DFT results

fcc Pd
functional: GFN1-xTB (tight binding)
volume per atom: 15.8 Å3/atom
experiment: volume = 14.71 Å³/atom (diffraction)

Ag₆Cr₂O₈BrCl [P4mm, No. 99], -1% axial strain in the [100] direction
functional: PET-MAD-S 1.6+D3(BJ) (machine-learned potential)
volume per atom: 15.8 Å3/atom

ZrPtSi [Pnma, No. 62]
functional: PBE
volume per atom: 16.5 Å3/atom
experiment: volume = 16.17 Å³/atom (295 K, diffraction)

V₂TaNbO₈ [Immm, No. 71], antiferromagnetic order between adjacent (110) planes
functional: PBE
volume per atom: 11.2 Å3/atom

Ti₃WO₈ [P1, No. 1]
functional: PBE
volume per atom: 10.1 Å3/atom

HfZr₂N₃ [Cmcm, No. 63]
functional: PBEsol
volume per atom: 11.6 Å3/atom

ordered W₀.₅Mo₀.₅ [Pmm2, No. 25], -2.4% axial strain in the [010] direction
functional: PBEsol
volume per atom: 15.4 Å3/atom

GeSb₂S₄ [I4̄m2, No. 119]
functional: rev-vdW-DF2
volume per atom: 23.1 Å3/atom

Ta2Si [I4/mcm], +2% biaxial strain in the (100) plane
functional: MACE-MPA-0 (machine-learned potential)
volume per atom: 16.5 Å3/atom

Fe₆Co₅Ni [Pmmm, No. 47]
functional: PBEsol
volume per atom: 11.0 Å3/atom

Pt7Sb [Fm-3m]
functional: PET-OMAD-S (machine-learned potential)
volume per atom: 15.6 Å3/atom

Na₂Pt [P6₃/mmc, No. 194]
functional: PBE
volume per atom: 21.7 Å3/atom